First-principles data

formula; space group; system; theory; remark; calculated band gap [eV]; lab value
C2H7ClN4O5; P2_1/c; at 2 GPa; DD-RSH-CAM; -; 9.19; -
LiSc2OsO6 (lithium scandium osmium oxide); P2_1/c; -; GW (G0W0@r²SCAN); -; 1.92; -
Ga2TeSe; P3m1; -; LDA (VWN); -; 0.29; GaTe0.5Se0.5 (alloy, monoclinic, C2/m): band gap 1.8 eV (nanostructure, photoluminescence)
FePdPtAu5; Pmm2; -; HISS; not the ground state; 0.00; -
TaNb4As5 (tantalum niobium arsenide); R-3m; at 6 GPa; GGA-PBEsol; -; 0.00; -
AuCa2O2I; R-3m; -0.75% biaxial strain in the (10-10) plane; HSE; -; 2.80; -
CaSrBa2P2O; Immm; -; HSE; -; 1.11; -
SrCs2ClI3; Immm; on the lattice of Cs2CaClI3; GGA-PBEsol; -; 4.10; -
Zn3Mg3S5Se; P1; -; B3PW91; -; 4.01; -
ScAgMo2O8 (scandium silver molybdenum oxide); P-3m1; -; r²SCAN+rVV10; -; 3.10; -
Sr3MoO6; C2/m; at 5 GPa; CAM-B3LYP; -; 6.85; -
Ag2PbSnO4 (silver lead tin oxide); P-6m2; at 12 GPa; AM05; -; 0.00; -
n-butane (C4H10); -; at 4 GPa; GLLB-SC; -; 11.41; -
36H-SiC; P3m1; -1.5% biaxial strain in the (0001) plane; SG4; -; 1.56; unstrained SiC (4H, P63mc): band gap 3.26 eV (300 K)
Pb2CrWO6 (lead chromium tungsten oxide); Fm-3m; -; GGA-PBEsol; -; 0.00; -
SnSi5N8; I-4; on the lattice of GeSi5N8; evGW0@r²SCAN; -; 5.68; -
tetragonal perovskite TiBaO3; -; -; r²SCAN; -; 2.23; band gap 3.2 eV (tetragonal, approximate)
Zr3Sn2S3Se7; P3m1; -; MS0; -; 0.89; -
SrClI; C2/m; on the lattice of CaClI; vdW-DF2; -; 3.94; -
MgSiCl6; R-3; -; evGW0@r²SCAN; -; 6.16; -
CdRu2P; Cmcm; -; GGA-PBEsol; -; 0.00; -
Ta6GaSi (tantalum gallium silicide); P-6m2; -; GGA-PBEsol; -; 0.00; -
MoF6; P-31m; on the lattice of ReF6; EV93; -; 4.06; -
intermetallic IrIn4; Im-3m; on the lattice of FeIn4; HSEsol; -; 0.00; -